formula, symmetry, system, functional, remark, result, observed
cubic indium oxide, -, "missing indium atom (v(In)), 6-fold O-coordinated In site, mean distance 2.19 Å, total magnetic moment 0 μB for q = -1 and 1 μB for q = -2, metastable configuration for q = -1", HISS, one charge is never the lowest (negative U); the host itself traps this carrier about as well; this method missed its lab check, trap level E_t − E_v (-1/-2) 2.70 eV; trap depth E_c − E_t (-1/-2) 0.85 eV, -
a-Al2O3 with OH coverage of 7.2 nm⁻², -, "surface Al atom (bonded to 4 O, and to N of the adsorbate; 1.5 Å below the adsorbate-free surface's top heavy atom) beside intact adsorbed NH, at a coverage of 0.90/nm²", r²SCAN ΔSCF on r²SCAN+rVV10 geometries, "one small patch, and a learned potential made the glass; the surface is metastable, as it has a lower form; its calibration, in a metal, may not carry over; at best metastable, as a reacted form is lower; a bond of the surface opens", Al 2p3/2 core-electron binding energy (CEBE) from the adsorbate-free substrate's vacuum level on a scale anchored to one measured line 79.94 eV, -
gas-phase reaction BiH2(NMe2) → BiH3 + MeN=CH2, -, -, CCSD(T)//PBE0-D3(BJ), not checked against measurements, single-step enthalpy barrier at 298 K 266.5 kJ mol⁻¹, -
AlBrI3(ads) → AlI3(ads) + Br(ads) on Al-terminated Al3Ta(110), -, -, r²SCAN+rVV10//rev-vdW-DF2, the same calculation in rev-vdW-DF2 missed its lab check; a bond is so stretched that an adsorbate may be little more than its pieces, activation energy from the adsorbed reactant 0.06 eV, -
"methylated amorphous SiO2 (a model of SiOCH), with 2.8 Si-CH3 and 1.4 OH per nm²", -, "reaction Ru(tmm)(CO)3 → Ru(tmm)(CO)2* + CO (Ru(tmm)(CO)3 = tricarbonyl(trimethylenemethane)ruthenium) at a full inhibitor layer of (dimethylamino)dimethyl(octyl)silane (bound by SiMe2(nOct)(NMe2) + H* → SiC10H23* + C2H7N; 0.7 per nm²), 1.45 nm² cell", r²SCAN+rVV10, one patch of a glass that a learned potential made; the slab may have a lower form, partial charge of the reacting O atom at the transition state from Bader analysis -1.67 e; partial charge of the reacting Ru atom at the transition state from Bader analysis 0.85 e; partial charge of the reacting C atom at the transition state from Bader analysis 1.18 e, -
atomic Cl adsorbed on Ni/Si-terminated NiSi(010) (axes b < a < c), -, -, detailed balance with unit sticking on optB88-vdW//rev-vdW-DF2, the same calculation in rev-vdW-DF2 missed its lab check on binding energies, log10 of the desorption rate constant in s⁻¹ at 200 °C -23.6; log10 of the desorption rate constant in s⁻¹ at 300 °C -17.1; log10 of the desorption rate constant in s⁻¹ at 400 °C -12.5, -
hexagonal close-packed lead, -, -, RPBE, -, unit cell dimension a 3.584 Å; c-axis length 5.965 Å, "a = 3.48, c = 5.59 Å (diffraction)"
AlHF2* → AlF2* + H* on Al/Ir-terminated IrAl(110), -, -, harmonic transition-state theory on RPBE//rev-vdW-DF2, a bond is so stretched that an adsorbate may be little more than its pieces, decadic logarithm of the forward rate coefficient in s⁻¹ at 200 °C 11.7; decadic logarithm of the forward rate coefficient in s⁻¹ at 300 °C 11.9; decadic logarithm of the forward rate coefficient in s⁻¹ at 400 °C 12.2, -
amorphous 1:1:2 indium-gallium-zinc oxide, -, "Ga atom (bonded to 5 O at 1.90 to 2.04 Å), defect-free quenched configuration #4", r2SCAN, such values missed their lab check; a learned potential made the glass, ⁷¹Ga C_Q -11.5 MHz; quadrupole asymmetry parameter η 0.65, -
amorphous 3:1:2 indium-gallium-zinc oxide, -, "H atom (neighbours Zn at 1.71 Å (which has 4 O), Ga at 1.76 Å (5 O); nearest O at 2.55 and 2.60 Å) at interstitial H (charge -1; as H on metal; nearest metals Zn at 1.7 Å, Ga at 1.8 Å, In at 2.6 Å, Ga at 3.2 Å and Zn at 3.2 Å)", HSE06 on r²SCAN geometries, "such values missed their lab check, which had only other elements; a learned potential made the glass; usually not the lowest form at this charge", ²H quadrupolar coupling constant (C_Q) -0.042 MHz; quadrupole asymmetry parameter η 0.80, -
monoclinic zirconia, -, "sulfur dopant on an oxygen site (S(O)), 3-coordinate O site, mean O–Zr bond length 2.09 Å, spin-only moments 0 μB (charge +4) and 1 μB (charge +3)", HSE06, it has rearranged away from the named sites; one charge is never the lowest (negative U); such energies were too low in their lab check, vertical emission energy for radiative electron capture at charge state +4 1.27 eV, -
the transition state of the gas-phase silylation SiBr4 + SiH4 → SiH3SiBr3 + HBr, -, singlet path, ωB97X-D3(BJ), -, H-Br distance (forming bond) 1.86 Å; Mayer bond index for the forming H-Br bond 0.27, -
"AlN(10-10), with one NH2 on each top Al and one H on each top N", -, "reaction N-H* + SiH(NMe2)3 → N-SiH(NMe2)2* + HNMe2 (first ligand exchange), 0.93 nm² cell", rev-vdW-DF2//r²SCAN+rVV10, not checked against measurements; other bonds change too, "ΔE_rxn from the separated reactants to the separated products -0.23 eV; energy of reaction from isolated reactants to adsorbed products, before any product desorbs -0.62 eV; E_des of the gaseous product 0.39 eV", -
second transition structure in the reaction where NH3 cleaves the Si–N bond of Si(NH2)2(OH)–NHSiH3 (a molecular model of silicon nitride) in water, -, "3 further explicit waters, etchant at 1 mol/L, associative path; at this point: H transfer", ωB97M-V/SMD//B3LYP-D4, -, Si-N Wiberg bond order (bond to the leaving group) 0.50; q_IAO(central Si) 1.72 e; charge of the departing N atom in the intrinsic atomic orbital basis -1.02 e, -
HfSiO4, I41/amd, "interstitial H, charge 0, spin 1/2, about C2 symmetry, nucleus: O with 1 Si at 1.63 Å and 2 Hf at 2.12 to 2.26 Å, 2.49 Å from the atom with the most spin, mean of 2 alike", PBEsol on HSE06 geometries, "this charge is never the stable one; the sign means little, as η is near 1", nuclear quadrupole coupling constant of ¹⁷O -2.61 MHz, -
rhombohedral PtTe, R-3m, r2SCAN lattice parameters and atomic positions, r²SCAN with spin–orbit coupling + Boltzmann transport with a constant mean free path, "the same calculation in r2SCAN missed its lab check; without dispersion, so weakly bound layers or chains may lie too far apart", "ordinary Hall coefficient for B ∥ a and ω_cτ ≪ 1 at 295 K (R_H < 0 for electrons) 1.48 ×10⁻¹⁰ m³/C; low-field ordinary R_H (295 K, H ∥ c) 2.15 ×10⁻¹⁰ m³/C; direction-averaged ordinary low-field Hall coefficient R_H at 295 K (negative for electrons) 1.70 ×10⁻¹⁰ m³/C", -
free-standing (100) film of 2 cation layers cut from body-centred tetragonal (P42/mnm) GaN, -, "5.5 x 5.5 x 3.2 Å reference cell for hkl, uncovered surfaces", r²SCAN+rVV10, not checked against measurements, "average Bader charge per cation in cation layer 1 from each surface, both sides averaged 1.61 e", -
hydrogen interstitial (H_i) in a-InGaZnO4 quenched at a rate of 3 K/ps, -, "q = -1, d(H–Ga) = 1.63 Å, d(H–In) = 2.13 Å, d_min(H···O) = 2.55 Å", r2SCAN, a learned potential made the glass; this method's wavenumbers just missed their lab check, maximum harmonic vibrational wavenumber of H 1672 cm-1; Bader net charge on hydrogen -0.45 e, -
amorphous oxide of Ga and Zn in the atomic ratio 1:5, -, "O atom (bonded to 2 Ga and 1 Zn at 1.83 to 1.97 Å), defect-free quenched configuration #2", LAK on r²SCAN geometries, such values missed their lab check; a learned potential made the glass, C_Q (e²qQ/h) of ¹⁷O 4.98 MHz, -
solid W(C5H4tBu)2O, -, "molecular crystal, space group C2/c, 2 formula units per primitive cell, hypothetical packing copied from the Mo analogue", rev-vdW-DF2, -, calculated density 1.817 g/cm^3; lattice constant along the unique axis 6.299 Å, -
interstitial O in a non-crystalline In-Ga-Zn mixed oxide (In:Ga:Zn = 3:2:1 by moles of metal), -, "at a site where it rests at charge 0 as a peroxide ion, with O bonded to Ga at 1.97 Å, Ga at 2.02 Å, Zn at 2.15 Å, and O bonded to In at 2.18 Å, Zn at 2.24 Å, Fermi level at the conduction band minimum, against ½O2", DD-PBE0, "a learned potential made the glass; not checked against measurements, and a related check on crystals missed; one site in one model", defect formation energy E^f[X^q] for q = 0 0.95 eV; defect formation energy E^f[X^q] for q = -2 -1.18 eV, -
gas-phase oxidative addition Ru(C2H5)Cp(CO) + CH4 → RuH(C2H5)(CH3)Cp(CO), -, -, ωB97X-D3(BJ), -, separation in the product of the carbon and hydrogen atoms whose bond was cleaved 2.08 Å; Mayer bond order (MBO) of the cleaved C–H bond in the product 0.07; d(Ru–C) of the new bond in the product 2.13 Å; Mayer bond order (MBO) of the newly formed Ru–C bond in the product 0.91; d(Ru–H) of the new bond in the product 1.57 Å; Mayer bond order (MBO) of the newly formed Ru–H bond in the product 0.75, -
AlMe3 adsorbed on bare hexagonal La2O3(0001), -, 0.83 intact molecules per nm², RPBE-D3//r²SCAN+rVV10, "not checked against measurements; counts from the monomer, though the vapour can be largely dimers", adsorbate binding energy E_b (more negative = stronger binding) -1.95 eV, -
Th at the Σ7 symmetric tilt GB with (321) boundary plane and [-111] rotation axis in fcc Ir, -, "solute at its minimum-energy site, area per solute 0.83 nm²", r2SCAN, -, distance from the Th solute to the nearest Ir atom 2.65 Å; atoms-in-molecules (AIM) charge of the Th solute atom 1.80 e; atomic volume of the Th solute (Voronoi) 18.1 Å^3, -